Q: What does hybrid DFT (HSE06) give for a (112̄0) thin film of Ti₂SnN (about 8 Å thick, orientation given in the ordered crystal's axes, with germanium in place of the outermost tin)?
A: The computed band gap is 0.00 eV.

Task: estimate the DFT-PBEsol result for a Ti-on-Ta substitution in TaNbW₂ (#123) (1 in every 8 substituted).
Answer: density of states within about 0.4 eV of the Fermi level 0.771 states/eV per atom

Task: estimate the DFT-PBEsol result for the (100) orthorhombic antiperovskite Ba₃GeO surface (3.8-Å-thick slab) (remark: doubtful: the gap is so narrow that the bands may be crossed or inverted).
Answer: computed smallest direct gap 0.114 eV
When Ba3GeO (Pnma) is measured, the optical gap is 0.58 eV (at an unstated temperature, by diffuse reflectance, on a polycrystal).

Q: What does DFT (r2SCAN) give for the (100) CoTi₂Ge₂ surface (#127) (6.1-Å-thick slab)?
A: The density of states within about 0.2 eV of the Fermi level is 1.018 states/eV per atom.

Task: estimate the DFT-PBEsol result for a (101̄0) thin film of Mo₂Zn (slab thickness ca. 12 Å, Miller indices {211} referred to the underlying cubic lattice).
Answer: lattice constant a 2.629 Å, lattice constant b 4.416 Å, mean distance to the nearest neighbour 2.514 Å and height between the outermost atoms 9.731 Å

Task: estimate the PET-OMAD-S (machine-learned potential) result for Ti₄Ta₂MoWAl₁₆ (#6).
Answer: bulk modulus 119 GPa

Q: What does r²SCAN+D3(BJ) give for a neutral H interstitial in AgCN4H4 (P-1) (40-atom cell)?
A: The largest shift of a host atom is 0.502 Å.

Q: What does BEEF-vdW give for Nb₄InTe₄Se₄ (#216)?
A: The density of states within about 0.4 eV of the Fermi level is 0.632 states/eV per atom.

Q: What does hybrid DFT (HSE06) give for LaRuGe (#129) (remark: doubtful: it includes the strain energy of another functional's geometry)?
A: The energy of formation is -0.83 eV per atom.

Q: What does DFT-PBEsol give for the (101̄0) Au₃Bi₅Sb surface (#157) (5.9-Å-thick slab)?
A: The mean distance to the nearest neighbour is 2.844 Å, the distance between the film's outermost nuclei is 4.249 Å and the shortest distance between two atoms is 2.802 Å.

Task: estimate the BEEF-vdW result for a Ta-on-Mo substitution (8-fold site) in Nb₃WMo₄ (#123) (12.5% Ta-doped).
Answer: density of states within about 0.4 eV of the Fermi level 0.637 states/eV per atom

Q: What does DFT (r2SCAN) give for the (110) Sc₃MnNi₂ surface (#123) (8.8-Å-thick slab)?
A: The work function is 3.41 eV.